First-principles data

Task: estimate the PBE+D3(BJ) result for MoVSe4 (P-6m2).
Answer: average DOS within approximately ±0.2 eV of the Fermi level 0.248 states/eV per atom, spin polarisation of the electronic states near the Fermi level -31.53 % and maximum atom-resolved spin moment 0.818 μ_B

Q: What does DFT (LDA) give for NiZnNI (R3m)?
A: The average DOS within approximately ±0.2 eV of the Fermi level is 0.539 states/eV per atom, the mean carrier speed at the Fermi energy is 2.642 10⁵ m/s, the spin polarisation of the electronic states near the Fermi level is -29.97 % and the maximum atom-resolved spin moment is 0.994 μ_B.

Q: What does DFT (PBEsol) give for CaZrBi2 (R-3m)?
A: The average DOS within approximately ±0.2 eV of the Fermi level is 0.284 states/eV per atom and the mean carrier speed at the Fermi energy is 5.475 10⁵ m/s.

Task: estimate the DFT (PBEsol) result for TaSiC2 (P63mc).
Answer: enthalpy of formation 0.10 eV/atom

Task: estimate the PET-MAD-S 1.6+D3(BJ) (machine-learned potential) result for rock-salt silver(I) bromide (Fm-3m) (biaxially strained by -0.5% in the (111) plane).
Answer: E(ε) − E(0) 0.010 meV per atom and average in-plane normal stress (+ tensile, − compressive) -0.061 GPa

Q: What does SevenNet-l3i5 (machine-learned potential) give for Cd3ZnF8 (Cmmm)?
A: The lowest optical phonon frequency at Γ (imaginary shown as negative) is 45.38 cm⁻¹.

Task: estimate the PBE+D3(BJ) result for PtSeTe (P3m1) (at 3 gigapascals).
Answer: relative change in volume ΔV/V0 -3.557 %

Task: estimate the PBE+U result for GdCu10P4 (C2/m).
Answer: maximum atom-resolved spin moment 6.920 μ_B

Q: What does DFT (LDA) give for In2GaSb3 (P3m1)?
A: The D_calc is 5.796 g/cm^3, the average distance from each atom to its closest neighbor is 2.710 Å, the lattice constant a is 4.474 Å, the c-axis lattice parameter is 10.98 Å and the average Sb-site bond length (4 nearest neighbors) is 2.743 Å.

Task: estimate the SCAN result for Ti4VN5 (R-3m) (biaxially strained by +2.25% in the (11-20) plane).
Answer: average DOS within approximately ±0.2 eV of the Fermi level 0.479 states/eV per atom

Q: What does PET-OMat-S (machine-learned potential) give for NiO (R-3m) (+2% biaxial strain in the (0001) plane)?
A: The E(ε) − E(0) is 7.068 meV per atom and the average in-plane normal stress (+ tensile, − compressive) is 6.190 GPa.

Q: What does HSE06@PBE give for MgZnSn4O10 (Amm2)?
A: The calculated band gap is 3.14 eV.

Task: estimate the DFT (r2SCAN) result for a two-dimensional (2D) nanosheet of Sn2SeS3.
Answer: ionization potential 6.84 eV

Task: estimate the DFT (PBE) result for Pb2TiSnO6 (Pmm2).
Answer: calculated minimum direct band gap 2.212 eV

Task: estimate the DFT (PBE) result for Na6CS (P-6m2) (remark: doubtful: the average over energy may be far from the value at the Fermi level itself, and can even change the other way).
Answer: average DOS within approximately ±0.2 eV of the Fermi level 0.224 states/eV per atom

Task: estimate the DFT (r2SCAN) result for Sn3SiO8 (P2/m) (at 20 gigapascals).
Answer: reciprocal of the direction-averaged inverse hole effective mass 1.905 mₑ

Q: What does DFT (PBEsol) give for Ge3Sn (P-6m2)?
A: The average volume per atom is 25.7 Å³ per atom.

Q: What does PBEsol+U give for Ni4TiGeO8 (F-43m) (remark: not the ground state)?
A: The magnetization M is 0.57 Bohr magnetons per atom.

Task: estimate the DFT (PBE) result for a two-dimensional (2D) nanosheet of niobium diselenide (uniaxial strain of +0.5% in the sheet plane, transverse to the shortest primitive vector).
Answer: lowest optical phonon frequency at Γ (imaginary shown as negative) 124.1 cm⁻¹

Task: estimate the PET-OMat-S (machine-learned potential) result for Fe2Co2PtNi7 (Pmm2) (remark: without LO-TO splitting).
Answer: highest phonon wavenumber at q = 0 (without LO–TO splitting) 273 cm⁻¹

Task: estimate the LAK result for Sn4As (I4/mmm).
Answer: average DOS within approximately ±0.2 eV of the Fermi level 0.498 states/eV per atom

Q: What does MS2 give for Ga5AlN4P2 (Cm) (biaxially strained by +1% in the (001) plane)?
A: The average volume per atom is 13.8 Å³ per atom.

Task: estimate the GFN1-xTB (tight binding) result for In4P3As (R3m) (biaxially strained by -2% in the (0001) plane).
Answer: average volume per atom 26.3 Å³ per atom

In experiments on H4CoO2Cl2 (C2/m), the volume is 12.02 Å³/atom (5 K, diffraction).
Task: estimate the PET-OMat-S (machine-learned potential) result for H4CoO2Cl2 (Immm) (remark: doubtful: the cell's symmetry or starting geometry may have kept it from a lower structure).
Answer: average volume per atom 13.7 Å³ per atom